At the GLLB-SC level, a sheet of Sn3SO6 (on the lattice of Pb3SO6) shows a CBM effective mass of 0.55 m0.

At the PBE+U level, ZnV<sub>2</sub>O<sub>4</sub> (space group #88) shows an average volume per atom of 11.2 Å3/atom. Experimentally, ZnV2O4 (Fd-3m) has a volume of 10.62 Å³/atom (diffraction).

At the WC level, YAlO<sub>3</sub> (space group #221) (fixed LaAlO<sub>3</sub> cell) shows a calculated minimum direct energy gap of 3.298 eV.

According to DFT (PBEsol), WNbCSi (space group R3m) has a heat of formation of -0.22 eV/atom.

According to TPSS, ordered Ta<sub>0.5</sub>Nb<sub>0.5</sub>C (space group #166) (remark: doubtful: it includes the strain energy of another functional's geometry) has a heat of formation of -0.70 eV/atom.

At the hybrid DFT (HSE06) level, HfNiGe (space group F-43m) shows a calculated minimum direct energy gap of 1.678 eV.

According to PET-OMat-S (machine-learned potential), CeMg (space group Pm-3m) (+1.6% uniaxial strain along [001]) has a strain energy of 0.274 meV atom⁻¹ and an applied uniaxial stress (σ > 0 for tension) of 0.204 GPa.

At the DFT (PBE) level, Si2CGe (space group Pmn21) (-2.25% biaxial strain in the (001) plane, other dimensions held) shows an average nearest-neighbor distance of 2.004 Å, a shortest C–neighbor distance in the first coordination shell of 1.893 Å and a maximum distance from C to its first-shell neighbors of 1.970 Å.

At the DFT (r2SCAN) level, ZrN (space group #194) (under biaxial strain of -1.5% in the (11-20) plane, other dimensions fixed) shows an average nearest-neighbor distance of 2.259 Å, a shortest Zr–neighbor distance in the first coordination shell of 2.259 Å and a maximum distance from Zr to its first-shell neighbors of 2.278 Å.

At the PBE+D3(BJ) level, SnPt<sub>2</sub>S<sub>6</sub> (space group #164) shows a compression modulus of 50 GPa.

According to SevenNet-0 (machine-learned potential), HfSnZr<sub>2</sub>O<sub>6</sub>Te<sub>2</sub> (space group #42) has a G<sub>Hill</sub> of 10.48 GPa and an E<sub>VRH</sub> of 28.01 GPa.

According to HSE06@PBE, BaHfS3 (space group P63/mmc) has a calculated minimum direct energy gap of 1.078 eV.

According to DFT (PBEsol), L12 Pt3Ga (space group Pm-3m) has an average volume per atom of 14.7 Å3/atom. Experimentally, Pt3Ga (P4/mbm) has a volume of 14.76 Å³/atom (diffraction).

According to DFT (r2SCAN), HfZrTiSiO<sub>8</sub> (space group #3) ((100) biaxial strain, ε = -1%) has an average volume per atom of 11.8 Å3/atom.

According to rev-vdW-DF2, ordered Ge<sub>0.25</sub>Si<sub>0.75</sub>O<sub>2</sub> (space group #5) has an average volume per atom of 13.4 Å3/atom.

According to DFT (PBEsol), Ge5Si3C2 (space group R3m) (-3% biaxial strain in the (0001) plane) (remark: doubtful) has a strain energy of 16.48 meV atom⁻¹.